Calculated properties

With DFT-PBEsol, we obtain for CsCl-type RhGa an a-axis lattice constant of 2.995 angstrom. Experimentally, it has a = 3.003 Å (diffraction).
Calculations on Lu2Pd2Pb (P4/mbm, No. 127) with DFT-r2SCAN yield an a-axis lattice constant of 7.754 angstrom and a length of lattice vector c of 3.539 angstrom. Experimentally, it has a = 7.693, c = 3.56 Å (diffraction).
With DFT (LDA), we obtain for polar orthorhombic ZrO2 (space group 29) with cation-site Sc at 6.25% and compensating O vacancies on 1.56% of the O sublattice ((111) thin film under -3% biaxial strain, one quasirandom Zr30Sc2O63 supercell) (remark: not checked against measurements) a unit-cell parameter a of 5.133 angstrom, a cell length b of 4.962 angstrom and a unit-cell dimension along the c axis of 5.005 angstrom.
With DFT-r2SCAN, we obtain for zinc blende Al0.83Sc0.17N with Y on 2.08% of the cation sites (stress-free, one quasi-random Al39Sc8YN48 cell) (remark: not checked against measurements) a unit-cell parameter a of 4.472 angstrom.
Calculations on polar orthorhombic (Pca21) Hf0.5Zr0.5O2 with Mg on 3.12% of the cation sites and W on 3.12% of the cation sites (σ = 0, single SQS configuration, Hf15Zr15MgWO64) with DFT-r2SCAN (remark: not checked against measurements) yield a unit-cell parameter a of 5.264 angstrom, a cell length b of 5.042 angstrom and a unit-cell dimension along the c axis of 5.073 angstrom.
With DFT-r2SCAN, we obtain for Zr2Zn (I4/mmm, No. 139) (remark: the lattice has imaginary phonons at 295 K in one or more functionals) an a-axis lattice constant of 3.291 angstrom and a length of lattice vector c of 11.302 angstrom. When Zr2Zn (I4/mmm) is measured, a = 3.3, c = 11.26 Å (MoSi2 type).
With r2SCAN+rVV10, we obtain for the rutile polymorph of TiO2 (P1 phase, epitaxially strained in the (101) plane to match WO2, axes of the ideal rutile parent cell) (remark: not checked against measurements) a cell parameter a of 4.656 angstrom, a unit-cell dimension b of 4.887 angstrom, a length of lattice vector c of 2.919 angstrom, a cell volume per formula unit of 33.17 Å³ and a max. cell-angle deviation from 90° of 2.9 deg.
With DFT-PBEsol, we obtain for wurtzite-type AlN with calcium substituted on 8.33% and titanium on 8.33% of the cation sites ((0001) thin film under +3% biaxial strain, one quasirandom Al40Ca4Ti4N48 supercell) (remark: not checked against measurements) a unit-cell parameter a of 3.283 angstrom and a unit-cell dimension along the c axis of 4.877 angstrom.
Calculations on GaN in the flat-layer P6_3/mmc-type hexagonal structure (planarity imposed), with Ca on 8.33% and Zr on 8.33% of cation sites (σ = 0, single SQS configuration, Ga40Ca4Zr4N48) with DFT-PBEsol (remark: not checked against measurements) yield a unit-cell parameter a of 3.407 angstrom and a unit-cell dimension along the c axis of 4.677 angstrom.
Calculations on ScIr3B4 (P63/m, No. 176) with DFT-r2SCAN yield an a-axis lattice constant of 7.581 angstrom and a length of lattice vector c of 3.457 angstrom. When ScIr3B4 (P63/m) is measured, a = 7.576, c = 3.442 Å (diffraction).
With DFT (LDA), we obtain for layered hexagonal (held flat) GaN with Y on 33.3% of the cation sites (clamped to the wurtzite phase's (0001) plane at -2% biaxial strain, one quasi-random Ga32Y16N48 cell) (remark: not checked against measurements) a unit-cell parameter a of 3.300 angstrom and a unit-cell dimension along the c axis of 5.535 angstrom.
Calculations on Zn/Ta co-doped rocksalt AlN with 25% Zn and 12.5% Ta on the cation sites (σ = 0, single SQS configuration, Al30Zn12Ta6N48) with DFT (LDA) (remark: not checked against measurements) yield a unit-cell parameter a of 4.145 angstrom.
With DFT-PBEsol, we obtain for BAs (F-43m, No. 216) an a-axis lattice constant of 4.767 angstrom. Experimentally, it has a = 4.777 Å (cubic, 298 K).
Calculations on ZnO, layered hexagonal, buckling suppressed by constraint, Mg dopant on 16.7% of cation sites (film constrained in plane to the (0001) net of the wurtzite phase, equibiaxial strain +3%, alloy modeled by one Zn40Mg8O48 SQS) with r2SCAN+rVV10 (remark: not checked against measurements) yield a unit-cell parameter a of 3.329 angstrom and a unit-cell dimension along the c axis of 4.557 angstrom.
Calculations on the Ruddlesden-Popper phase Ba2HfO4 ((001) thin film, +2% in-plane biaxial strain, I4/mmm, ideal Ruddlesden-Popper setting with a ≤ b) with r2SCAN+rVV10 (remark: not checked against measurements; functionals give different space groups) yield a cell parameter a of 4.235 angstrom, a unit-cell dimension b of 4.235 angstrom, a length of lattice vector c of 13.262 angstrom, a cell volume per formula unit of 118.94 Å³ and a mean interoctahedral B–X–B bond angle of 180.0 deg.
With DFT (LDA), we obtain for anatase-phase TiO2 with 2 Zn substituted for Ti and 2 O atoms removed in a cell of 8 formula units (lowest-energy config. found, stress σ = 0, s.g. P21, ideal anatase axes a ≤ b) (remark: not checked against measurements; the anatase cell is probably only metastable; the anatase cell is partly reconstructed) a cell parameter a of 3.420 angstrom, a unit-cell dimension b of 3.688 angstrom, a length of lattice vector c of 9.972 angstrom, a cell volume per formula unit of 31.45 Å³ and a max. cell-angle deviation from 90° of 0.7 deg.
With DFT-PBEsol, we obtain for AlN (wurtzite), Y content 33.3% of cation sites ((0001) thin film under -3% biaxial strain, one quasirandom Al32Y16N48 supercell) (remark: not checked against measurements) a unit-cell parameter a of 3.250 angstrom and a unit-cell dimension along the c axis of 5.326 angstrom.
With DFT (LDA), we obtain for layered hexagonal AlN (constrained planar) with 25% of the cations replaced by Sc in complete columns along the c axis (Al36Sc12N48 cell at its equilibrium lattice parameters) a unit-cell parameter a of 3.365 angstrom and a unit-cell dimension along the c axis of 4.236 angstrom.
Calculations on the Ruddlesden-Popper phase Ca3Zr2O7 ((001) film at -2% biaxial strain, space group Cmc21, the ideal Ruddlesden-Popper cell's axes a ≤ b) with DFT (LDA) (remark: not checked against measurements) yield a cell parameter a of 3.907 angstrom, a unit-cell dimension b of 3.907 angstrom, a length of lattice vector c of 19.852 angstrom, a cell volume per formula unit of 151.48 Å³ and a mean interoctahedral B–X–B bond angle of 144.0 deg.
Calculations on RhB (P63/mmc, No. 194) with DFT-r2SCAN yield an a-axis lattice constant of 3.3615 angstrom and a length of lattice vector c of 4.1271 angstrom. In the lab, RhB (P63/mmc) shows a = 3.309, c = 4.224 Å (hexagonal).
Calculations on perovskite-type SrTiO3 in which tin replaces 6 of the titanium atoms in 8 formula units (stress-free P21 structure, one SQS configuration, axes of the pseudocubic cell with a ≤ b ≤ c) with r2SCAN+rVV10 (remark: not checked against measurements) yield a cell parameter a of 4.003 angstrom, a unit-cell dimension b of 4.003 angstrom, a length of lattice vector c of 4.006 angstrom, a cell volume per formula unit of 64.20 Å³, a mean interoctahedral B–X–B bond angle of 161.6 deg and a max. cell-angle deviation from 90° of 0.2 deg.
With r2SCAN+rVV10, we obtain for rock salt GaN with Zn on 8.33% of the cation sites and Zr on 8.33% of the cation sites (stress-free, one quasi-random Ga40Zn4Zr4N48 cell) (remark: not checked against measurements) a unit-cell parameter a of 4.264 angstrom.
With DFT-r2SCAN, we obtain for RhTe (P63/mmc) an a-axis lattice constant of 4.022 angstrom and a length of lattice vector c of 5.708 angstrom. When it is measured, a = 3.99, c = 5.66 Å (NiAs type, X-ray diffraction).
With r2SCAN+rVV10, we obtain for Bi-doped rutile TiO2 with 1 Bi replacing Ti and 1 interstitial H per 8 formula units (minimum-energy configuration among those examined, no residual stress, sp. gr. P1, rutile parent-cell axes (a ≤ b)) (remark: not checked against measurements) a cell parameter a of 4.681 angstrom, a unit-cell dimension b of 4.814 angstrom, a length of lattice vector c of 3.037 angstrom, a cell volume per formula unit of 34.13 Å³ and a max. cell-angle deviation from 90° of 4.0 deg.
With DFT-r2SCAN, we obtain for zinc-blende-type Al0.67Sc0.33N alloyed with In at a cation fraction of 12.5% (σ = 0, single SQS configuration, Al26Sc16In6N48) (remark: not checked against measurements) a unit-cell parameter a of 4.612 angstrom.
Calculations on Ti-doped polar orthorhombic Hf0.5Zr0.5O2 (Pca2₁) with Ti on 18.8% of cation sites (σ = 0, single SQS configuration, Hf13Zr13Ti6O64) with r2SCAN+rVV10 (remark: not checked against measurements) yield a unit-cell parameter a of 5.237 angstrom, a cell length b of 4.977 angstrom and a unit-cell dimension along the c axis of 5.022 angstrom.
With DFT-r2SCAN, we obtain for Y3Ni6Al2 (Im-3m, No. 229) an a-axis lattice constant of 8.883 angstrom. Experiment gives it a = 8.94 Å (Ce3Ni6Si2 type).
With DFT-PBEsol, we obtain for Ce-doped polar orthorhombic HfO2 (Pca2₁) with Ce on 9.38% of cation sites (σ = 0, single SQS configuration, Hf29Ce3O64) a unit-cell parameter a of 5.256 angstrom, a cell length b of 5.059 angstrom and a unit-cell dimension along the c axis of 5.087 angstrom.
Calculations on polar orthorhombic (Pca21) HfO2 with La on 6.25% of the cation sites and compensating vacancies on 1.56% of the O sites ((001) film at +1% biaxial strain, one quasi-random Hf30La2O63 cell) with DFT-PBEsol (remark: not checked against measurements) yield a unit-cell parameter a of 5.312 angstrom, a cell length b of 5.094 angstrom and a unit-cell dimension along the c axis of 5.057 angstrom.
With DFT-PBEsol, we obtain for anatase TiO2 with 2 Al for Ti and 2 Cl for O in 8 formula units (lowest arrangement found, stress-free, space group P-1, the ideal anatase cell's axes a ≤ b) (remark: not checked against measurements) a cell parameter a of 3.670 angstrom, a unit-cell dimension b of 3.718 angstrom, a length of lattice vector c of 12.028 angstrom, a cell volume per formula unit of 40.79 Å³ and a max. cell-angle deviation from 90° of 6.1 deg.
With DFT (LDA), we obtain for wurtzite ZnO with Se on 2.08% of the anion sites (stress-free, Zn48O47Se cell) (remark: not checked against measurements) a unit-cell parameter a of 3.201 angstrom and a unit-cell dimension along the c axis of 5.177 angstrom.
Calculations on Ti-doped polar orthorhombic ZrO2 (Pca2₁) with Ti on 6.25% of cation sites ((001) thin film under -2% biaxial strain, one quasirandom Zr30Ti2O64 supercell) with DFT (LDA) (remark: not checked against measurements) yield a unit-cell parameter a of 5.097 angstrom, a cell length b of 4.895 angstrom and a unit-cell dimension along the c axis of 5.086 angstrom.